Calculated properties

Experiment gives Ni (Fm-3m) an ordered moment of 0.62 μB (for Ni, neutron scattering) and a saturation magnetisation of 0.609 T (300 K). According to r²SCAN, hcp nickel has a largest site-resolved magnetic moment of 0.79 μB, a spontaneous magnetization of 0.80 T, a magnitude of the spin polarization at the Fermi level of 81 % and an E(lowest non-FM order) − E(FM) of 39 meV per magnetic atom.